| compound | space group | system | theory | result | experiment |
|---|---|---|---|---|---|
| In₃PAsSb | No. 44 | (010) face, slab thickness = 8.9 Å | DFT (PBE) | conduction band minimum below the vacuum level 4.12 eV | - |
| alpha-Na₂IrO₃ | - | - | DFT (PBEsol) | electronic density of states near the Fermi level (within about 0.4 eV) 0.471 states/eV per atom; spin polarization P close to the Fermi level -43.55 %; maximum atom-resolved spin moment 0.457 μ_B | ordered moment 0.22 μB (single crystal, for Ir, single-crystal neutron diffraction) |